DFT results

r2SCAN meta-GGA run on Cd4Au4InSn3 (P-43m) finished: crystallographic density D_x = 10.08 g/cc, average nearest-neighbour interatomic distance = 2.835 Å, lattice constant a = 6.553 Å, Sn–neighbour distance averaged over the 4 closest atoms = 2.835 Å, In–neighbour distance averaged over the 4 closest atoms = 2.844 Å
HSE06 hybrid DFT run on tetragonal CaP2Ru2 (I4/mmm), K substitutional on Ca (K_{Ca}), 1 out of 5 finished: average DOS within approximately ±0.4 eV of the Fermi level = 0.213 states/eV per atom
DFT (PBEsol) run on trigonal Pd2Se3Sn (P-3), neutral He at an interstitial site (He_{i}), relative to the pure elements, supercell of 36 atoms finished: defect formation enthalpy ΔH_f = 0.95 eV
WC run on In4PdPt2, (10-11) slab, film thickness ~7 Å, plane indexed on the ordered lattice, Ga replacing the outermost In atoms finished: average DOS within approximately ±0.2 eV of the Fermi level = 0.372 states/eV per atom
r2SCAN+SOC run on rhombohedral Ga3VZn3 (R-3m), neutral vanadium vacancy (Vac_{V}), 28-atom host supercell finished: average DOS within approximately ±0.4 eV of the Fermi level = 0.349 states/eV per atom
HSE06 hybrid DFT run on tetragonal Pd3Se4 (I41/amd), Te substitutional on Se (Te_{Se}), 1 out of 16 finished: substitution energy E_sub = -0.05 eV
DFT (PBEsol) run on tetragonal Al3BaGa4 (P4/mmm) finished: formation energy = -0.24 eV per atom
HSE06 hybrid DFT run on orthorhombic CuGa3Pd4Y2 (C222), Ag substitutional on Pd (Ag_{Pd}) (site 2 of 3), 1 out of 12 finished: substitution energy E_sub = 1.57 eV
DFT-LDA run on In3Ga2Sb5 (F222), Ge substituting for Sb (site 3 of 3), 1 in 15 (remark: doubtful: it includes the strain energy of another functional's geometry) finished: substitution energy E_sub = 0.68 eV
HSE06 hybrid DFT run on monoclinic S8SnTi2W (C2/m), neutral W self-interstitial (W_{i}), relative to the pure elements, supercell of 36 atoms (remark: doubtful: it includes the strain energy of another functional's geometry) finished: defect formation enthalpy ΔH_f = 0.73 eV
GAM run on monoclinic CoCu3NiRuW2 (C2/m) finished: formation energy = 0.40 eV per atom
HSE06 hybrid DFT run on BiS3Sb3Te3, Ge substitutional on Bi (Ge_{Bi}) in a sheet, 1 out of 4 (remark: doubtful: a missing or small moment may come from starting with too little spin, or none) finished: WF = 5.34 eV
WC run on tetragonal CuInSe8Ti4 (I-4m2) finished: average DOS within approximately ±0.4 eV of the Fermi level = 0.590 states/eV per atom, spin polarization around the Fermi energy = 52.93 %, maximum local spin moment = 0.812 μB
mTASK run on tetragonal CeNiSb2(101) slab (P4/nmm), 11.8 Å thick film finished: calculated E_g = 0.00 eV
DFT (PBEsol) run on perovskite GdO3Sc finished: mean atomic volume = 12.3 Å³ per atom; vs observed: volume 12.47 Å³/atom (diffraction)
r2SCAN50 run on orthorhombic CsH3Na2 (Immm), neutral H vacancy (V_{H}) (4-fold site), 30-atom host supercell finished: calculated ε(lowest unoccupied) − ε(highest occupied) = 3.107 eV, total magnetic moment per cell = 1 μB, maximum local spin moment = 0.019 μB
r2SCAN+rVV10 run on rhombohedral Co6Ti7 (R-3m) finished: average DOS within approximately ±0.4 eV of the Fermi level = 1.022 states/eV per atom
HSEsol run on Mg3V2O8 (R-3m), (0001) surface, 13.7 Å film finished: VBM depth below vacuum = 7.93 eV
r2SCAN meta-GGA run on tetragonal Al2MoW (P4mm) finished: mean atomic volume = 15.3 Å³ per atom
r2SCAN+rVV10 run on orthorhombic Ni5Pt6Si(010) slab (Cmmm), 5.8 Å thick film finished: WF = 5.27 eV
MS1 run on rhombohedral NiRuSi2Ta2 (R3m), neutral Ta vacancy (V_{Ta}) (next to 1 Ni and 3 Ru), 24-atom host supercell (remark: doubtful: the moment doesn't fit the electron count, so bands are partly filled on this k-mesh) finished: total magnetic moment per cell = 0.795 μB, maximum local spin moment = 0.156 μB
r2SCAN+SOC run on cubic Cu3Pt (Pm-3m), Ti substitutional on Pt (Ti_{Pt}), 1 out of 8 finished: average DOS within approximately ±0.4 eV of the Fermi level = 0.445 states/eV per atom
vdW-DF-cx run on tetragonal Au2CaMg4(001) slab (P42/mnm), 6.7 Å thick film (remark: doubtful: it includes the strain energy of another functional's geometry) finished: γ_surf = 1.18 J m⁻²
DFT (PBEsol) run on ilmenite-type CaO3Sn, Na substitutional on Ca (Na_{Ca}), 1 out of 8 finished: substitution energy E_sub = 5.07 eV
DFT (PBEsol) run on CaLaS2, (110) slab, ~12 Å thick ({100} of the parent cubic lattice), outermost Ca replaced by Pb finished: average nearest-neighbour interatomic distance = 2.798 Å, thickness excluding van der Waals radii = 8.757 Å, first-neighbor distance from a substitutional site to the film's host atoms = 2.794 Å
PET-OMat-S (machine-learned potential) run on Co2PdNi2 (I4/mmm), (101) surface, 10.0 Å film finished: γ_surf = 2.13 J m⁻²
r2SCAN meta-GGA run on SrAuZn3 (I4mm), (100) surface, 4.3 Å film finished: γ_surf = 0.86 J m⁻²
DFT (PBEsol) run on TaWGe (P31m), Nb substituting for Ta, 1 in 9 finished: average DOS within approximately ±0.4 eV of the Fermi level = 0.411 states/eV per atom
DFT (PBEsol) run on orthorhombic FeSc6Zn5(001) slab (Immm), 20.6 Å thick film finished: average DOS within approximately ±0.2 eV of the Fermi level = 0.763 states/eV per atom
vdW-DF-C09 run on orthorhombic Ge2IrRhSr (F222) finished: average DOS within approximately ±0.4 eV of the Fermi level = 0.323 states/eV per atom
DFT (PBEsol) run on monoclinic Cu4S6SiSn (Cm) finished: formation energy = -0.43 eV per atom
HISS run on BaHf2O5 (C2/m), As substituting for O (site 3 of 8), 1 in 30 finished: calculated widest band gap in the vicinity of the Fermi level = 2.495 eV, calculated ε(lowest unoccupied) − ε(highest occupied) = 2.495 eV, total magnetic moment per cell = 1 μB, maximum local spin moment = 0.443 μB